## NaCl-type AgI
HSE06@PBE results
calculated energy band gap: 1.50 eV
lab value: AgI (phase not stated): band gap = 2.8 eV (298 K)

## orthorhombic Nb2 O8 Ru1 V1 in Immm, (001) in-plane biaxial strain of +2%
MACE-MPA-0 (machine-learned potential) results
ΔE vs. the undeformed cell: 13.07 meV per atom
average in-plane stress (tensile positive): 8.819 GPa

## LaAg2Al3 in P6/mmm
r²SCAN results
DOS within ~0.2 eV of EF: 0.275 states/eV per atom
isotropic shear modulus μ (Hill approximation): 54.97 GPa
isotropic Young's modulus in the Voigt–Reuss–Hill (VRH) scheme: 137.3 GPa
elastic stiffness c11: 155.3 GPa
elastic stiffness c12: 54.23 GPa
elastic stiffness c13: 55.69 GPa

## tetragonal Co1 Mn1 O6 Sr2 in P4/mmm
PBEsol results
volume: 10.8 Å³ per atom

## cubic Ag1 Bi1 Br6 Cs1 K1 in F-43m, (110) in-plane biaxial strain of +2.25%, no out-of-plane cell relaxation
PET-MAD-S 1.6 (machine-learned potential) results
ΔE vs. the undeformed cell: 5.502 meV per atom
average in-plane stress (tensile positive): 1.017 GPa

## hexagonal C1 F1 K1 O3 Sr1 in P-6m2, (11-20) in-plane biaxial strain of +2%
PET-MAD-S 1.6 (machine-learned potential) results
volume: 16.4 Å³ per atom
lab value: unstrained C1 F1 K1 O3 Sr1 (P-6m2): volume = 16.07 Å³/atom (293 K, diffraction)

## Pd5NiSi3 in Amm2
PBEsol results
E_f: -0.69 eV/atom

## trigonal ordered Cd0.5Zn0.5Te in P3m1, (0001) in-plane biaxial strain of -1.6%
HSE06 results
calculated energy band gap: 1.47 eV

## TaVMoO8 in Cm, at 10 GPa
TASK results
conduction-band effective mass: 1.11 m_e

## tetragonal As2 In3 Sb1 in I-4m2
PBEsol results
a-axis length: 4.426 Å
cell parameter along the c axis: 18.58 Å
calculated density: 5.620 g/cm^3
avg. NN distance rNN: 2.681 Å

## zinc-blende GaAs in F-43m
PET-OMAD-S (machine-learned potential) results
Vickers hardness (empirical model): 5.666 GPa
isotropic aggregate VP: 4.637 km/s
transverse wave speed cT in a polycrystalline solid: 2.664 km/s
elastic Debye temperature θD: 311.1 K
lab value: Knoop hardness = 750 kgf/mm² (cubic, 298 K), longitudinal speed of sound = 5.24 km/s, transverse speed of sound = 3.35 km/s (single crystal, 300 K, piezoelectrically active shear mode), Debye temperature = 344 K (cubic)

## LiBaCl3 in Pm-3m
PBEsol results
bulk modulus B0: 39 GPa

## cubic ordered Al0.75Ga0.25Bi in P-43m, (001) in-plane biaxial strain of +1%
PBE results
volume: 33.8 Å³ per atom

## orthorhombic Ge2 O8 Si1 W1 in Immm, (001) in-plane biaxial strain of -2.4%
LDA results
DOS within ~0.4 eV of EF: 0.217 states/eV per atom
ΔE vs. the undeformed cell: 22.19 meV per atom
average in-plane stress (tensile positive): -16.65 GPa

## 1T-HfSe2 in P-3m1, at p = 1 GPa
r2SCAN+rVV10 results
volume: 24.5 Å³ per atom

## rhombohedral Cs1 Pt2 Te3 in R-3m
PET-OMat-S+D3(BJ) (machine-learned potential) results
bulk modulus B0: 24 GPa

## FeTaF6 in P42/mcm
PBE+U results
E_f: -2.98 eV/atom

## tetragonal Nb1 O4 Zr1 in P-4m2, (110) in-plane biaxial strain of -0.5%
PBE results
a-axis length: 3.590 Å
cell parameter along the c axis: 5.151 Å
calculated density: 6.207 g/cm^3
avg. NN distance rNN: 2.060 Å
minimum first-shell coordination distance d_min of O: 2.045 Å
maximum first-shell bond length around oxygen: 2.074 Å

## rhombohedral C3 Ge4 Pb3 Si4 in R3m
r²SCAN results
DOS within ~0.4 eV of EF: 0.257 states/eV per atom

## LuCrO3 in Pnma, at 6 GPa
PET-OMat-S+D3(BJ) (machine-learned potential) results
remark: not the ground state; without LO-TO splitting
top zone-centre optical mode: 701 cm^-1

## monoclinic Co1 Li1 Na1 O4 Ti1 in Cm, shear strain of +4.5% between the [001] and [010] directions
PBE results
avg. NN distance rNN: 2.004 Å
minimum first-shell coordination distance d_min of Na: 2.286 Å
maximum first-shell bond length around sodium: 2.408 Å

## trigonal S2 Se2 Ti1 W1 in P3m1
rev-vdW-DF2 results
calculated density: 6.353 g/cm^3
avg. NN distance rNN: 2.466 Å
a-axis length: 3.308 Å
cell parameter along the c axis: 12.52 Å
avg. NN distance at the Ti site (6 neighbors): 2.483 Å

## orthorhombic Cd1 O6 Sn5 in Pmm2
LDA results
volume: 16.6 Å³ per atom

## trigonal Hg4 Pb2 S3 Te3 in P3m1
r²SCAN results
remark: doubtful: it includes the strain energy of another functional's geometry
E_f: -0.24 eV/atom